Formula & Space group & Case & Method & Remark & Result & expt. \\
\hline
SiC & P63/mmc & (10-10) surface, 12.4 Å film & DFT (PBEsol) & - & surface energy γ 3.30 J m⁻² & SiC (hexagonal, P63mc): mean surface energy = 3 J/m² \\
Ag2S & Pn-3m, no. 224 & - & DFT (PBEsol) & - & volume 25.2 Å3/atom & Ag2S (P21/c): volume = 18.90 Å³/atom (diffraction) \\
orthorhombic tridymite (SiO2) & C2221, no. 20 & - & PBEsol+D3(BJ) & - & computed smallest valence-to-conduction band gap at the same k-point 6.101 eV & SiO2 (P42/mnm): optical gap = 8.75 eV (single crystal, 290 K, optical absorption threshold) \\
Nb6PbSi & Pm-3, no. 200 & - & DFT (PBEsol) & - & Debye temperature from elastic constants 365.2 K & - \\
La2MnSb4 & P-4m2, no. 115 & neutral native La interstitial, 28-atom cell, from the pure elements & PET-OMat-S (machine-learned potential) & - & formation energy 0.48 eV & - \\
(11-20)-oriented AgSnTeSe surface & R3m, no. 160 & 6.3 Å film & DFT (PBE) & - & avg. NN distance r_NN 2.757 Å; slab thickness d between the centres of the outermost atoms 4.300 Å; minimum interatomic distance 2.672 Å & - \\
TaNbC2 & P4/mmm & (110) surface, 4.4 Å film & RPBE & - & electron work function 3.02 eV & - \\
ordered W0.25Mo0.75Se2 & Pmm2, no. 25 & neutral Mo-on-Se antisite defect (site 4 of 4), 24-atom cell & r2SCAN+rVV10 & - & average outward relaxation of the first-neighbor shell around the defect -0.056 Å; largest atomic shift in the host crystal 0.066 Å & - \\
(11-20)-oriented CoNiGeSi3 surface & R3m, no. 160 & 5.8 Å film & DFT (LDA) & doubtful: it includes the strain energy of another functional's geometry & surface energy γ 1.76 J m⁻² & - \\
PdTa2S3Se3 & - & atomically thin sheet & DFT (PBE) & - & ΔH_f -0.77 eV atom⁻¹ & - \\
ordered K0.5Rb0.5Au & Fm-3m, no. 225 & - & PBE0 & doubtful: the run may have ended in a false, metastable or unconverged electronic or spin state & computed maximum gap around the Fermi energy 0.962 eV; computed highest occupied to lowest unoccupied eigenvalue gap 0.962 eV & - \\
MgZnO2 & R-3m & Bi substituting for Zn, 1 in 8 & DFT (r2SCAN) & - & substitution energy E_sub 5.25 eV & - \\
(010)-oriented Sc2AlN3 surface & C2/c, no. 15 & 13.9 Å film & DFT (PBEsol) & - & avg. NN distance r_NN 2.070 Å; slab thickness d between the centres of the outermost atoms 12.38 Å; minimum interatomic distance 1.951 Å & - \\
(11-20)-oriented TiSiC2 surface & P3m1, no. 156 & 9.7 Å film & RPBE & doubtful: it includes the strain energy of another functional's geometry & surface energy γ 1.63 J m⁻² & - \\
(111)-oriented AuCu3-type PrPt3 surface & - & 4.7 Å film & PET-OMat-S (machine-learned potential) & - & surface energy γ 1.02 J m⁻² & - \\
(100)-oriented InCu3O2 surface & P2, no. 3 & 13.7 Å film & SevenNet-l3i5 (machine-learned potential) & - & surface energy γ 0.40 J m⁻² & - \\
MgGeO3 & C2/m, no. 12 & - & MACE-MPA-0 (machine-learned potential) & - & ΔH_f -2.18 eV atom⁻¹ & MgGeO3 (phase not stated): formation enthalpy = -1208.3 kJ/mol (298 K) \\
Ge3Si5 & P3m1 & neutral Ge vacancy (site 1 of 3), 32-atom cell & DFT (PBE) & - & average outward relaxation of the first-neighbor shell around the defect -0.169 Å; largest atomic shift in the host crystal 0.196 Å & - \\
rhombohedral Fe2S3O12 & - & Al on the Fe site (site 2 of 2), 1 in 4 & DFT (PBEsol) & - & a-axis lattice constant 8.203 Å; lattice parameter c 22.17 Å; average bond length at the dopant site (6 nearest neighbors) 1.890 Å; atomic volume change ΔΩ/Ω_0 -2.809 % & - \\
(11-20)-oriented HfNbC2 surface & R-3m, no. 166 & 8.0 Å film & DFT (PBE) & - & electronic density of states near the Fermi level (within about 0.2 eV) 0.285 states/eV per atom & - \\
GaAl2PAs2 & P3m1 & neutral Al-on-P antisite, 24-atom cell, from the pure elements & r2SCAN+D3(BJ) & doubtful: it includes the strain energy of another functional's geometry & formation energy 4.31 eV & - \\
PbSn3O4 & - & atomically thin sheet & hybrid DFT (HSE06) & doubtful & VBM depth below vacuum 5.26 eV & - \\
ZrP2 & Pnma & (010) surface, 5.3 Å film & r2SCAN+rVV10 & doubtful: it includes the strain energy of another functional's geometry & surface energy γ 1.45 J m⁻² & - \\
Sr3CuFe2O6 & P4/mmm, no. 123 & - & DFT (PBEsol) & - & electronic density of states near the Fermi level (within about 0.4 eV) 0.425 states/eV per atom; DOS spin polarization near E_F -58.76 %; largest on-site spin moment 2.485 μB & - \\
(110)-oriented zinc blende Si0.5Ge0.5 surface & - & 7.9 Å film, hydrogen-capped & DFT (PBEsol) & - & computed E_gap 1.15 eV & Si0.5Ge0.5 (alloy, amorphous): optical gap = 1.45 eV (film, hydrogenated a-Si,Ge:H, about 50 at.% Ge, glow discharge, Tauc plot) \\
Li4RhH4 & I4/m, no. 87 & neutral vacancy on the H sublattice, 36-atom cell & DFT (PBEsol) & - & average outward relaxation of the first-neighbor shell around the defect 0.074 Å; largest atomic shift in the host crystal 0.120 Å & - \\
(11-20)-oriented NaCrS2 surface & P-3m1, no. 164 & 7.0 Å film & HSE03 & - & net magnetic moment μ 0.75 μB per atom & - \\
(100)-oriented FeCoTe2 surface & Imm2, no. 44 & 7.9 Å film & RPBE & doubtful & electron work function 4.10 eV & - \\
(110)-oriented Heusler TiRu2Al surface & - & 12.8 Å film & DFT (PBEsol) & - & electronic density of states near the Fermi level (within about 0.2 eV) 0.718 states/eV per atom & - \\
(11-20)-oriented ordered Ga0.2Al0.8P surface & R3m, no. 160 & 3.9 Å film & DFT (PBEsol) & - & avg. NN distance r_NN 2.291 Å; slab thickness d between the centres of the outermost atoms 2.327 Å; minimum interatomic distance 2.282 Å & - \\
BaCaSb4 & Pm & Cd substituting for Sb (site 4 of 4), 1 in 16 & DFT (r2SCAN) & - & electronic density of states near the Fermi level (within about 0.4 eV) 0.254 states/eV per atom & - \\
AuInGa & F-43m & Pb substituting for In, 1 in 8 & DFT (PBE) & doubtful & electronic density of states near the Fermi level (within about 0.4 eV) 0.311 states/eV per atom & - \\